Calculated properties

Formula & Space group & Theory & Cell volume per atom [Å³ per atom] & observed \\
\hline
Mn2Co4NiSiB2 & P4/mbm & DFT (r2SCAN) & 9.9 & - \\
cubic Mg$_{6}$VO$_{8}$ & Fm$\bar{3}$m, no. 225 & r2SCAN+U & 9.9 & - \\
ZrNiSi & Pnma & DFT (r2SCAN) & 14.8 & - \\
Ti3Sn2O10 & Cmm2 & r2SCAN+rVV10 & 11.0 & - \\
rhombohedral Th$_{2}$AsI$_{2}$ & R$\bar{3}$m, no. 166 & rev-vdW-DF2 & 33.5 & - \\
monoclinic Bi$_{3}$InS$_{6}$ & P2$_{1}$/m, no. 11 & r2SCAN+rVV10 & 24.5 & - \\
monoclinic BaCu$_{8}$Mg$_{2}$V$_{6}$O$_{26}$ & Pm, no. 6 & r2SCAN+U & 12.3 & - \\
orthorhombic Ta$_{4}$SiC$_{2}$ & Cmcm, no. 63 & DFT (r2SCAN) & 13.4 & - \\
cubic InGa$_{7}$Sb$_{8}$ & F$\bar{4}$3m, no. 216 & r2SCAN+rVV10 & 29.2 & - \\
tetragonal GeVO$_{4}$ & I4$_{1}$/amd, no. 141 & DFT (r2SCAN) & 10.3 & - \\
orthorhombic K$_{2}$NaAlAs$_{2}$ & Ibam, no. 72 & DFT (r2SCAN) & 27.1 & - \\
Mg14CdZnO16 & P4/mmm & hybrid DFT (HSE06) & 9.6 & - \\
Cu5Ge & R32 & optB86b-vdW & 12.2 & - \\
hexagonal Sc$_{2}$O$_{2}$S & P6$_{3}$/mmc, no. 194 & DFT (r2SCAN) & 13.5 & volume = 13.43 Å³/atom (diffraction) \\
rhombohedral LuBi$_{3}$O$_{6}$ & R$\bar{3}$, no. 148 & hybrid DFT (HSE06) & 17.2 & - \\
orthorhombic RbTbCdTe$_{3}$ & Cmcm, no. 63 & r2SCAN+rVV10 & 35.2 & - \\
hexagonal NbS$_{2}$ & P$\bar{6}$m2, no. 187 & r2SCAN+rVV10 & 19.6 & - \\
MgNiSi2 & Cmcm & DFT (r2SCAN) & 14.8 & - \\
ZnInGaO4 & R3m & r2SCAN+rVV10 & 11.6 & - \\
cubic NbRu$_{3}$C & Pm$\bar{3}$m, no. 221 & DFT (r2SCAN) & 13.1 & - \\
Ti4Al2CO & P-3m1 & DFT (r2SCAN) & 13.4 & - \\
monoclinic Na$_{5}$GaGe$_{2}$ & P2$_{1}$/m, no. 11 & DFT (r2SCAN) & 26.3 & - \\
orthorhombic YAlN$_{2}$ & Pna2$_{1}$, no. 33 & hybrid DFT (HSE06) & 13.6 & - \\
rhombohedral Li$_{3}$Tb$_{5}$Te$_{8}$ & R$\bar{3}$m, no. 166 & r2SCAN+rVV10 & 28.5 & - \\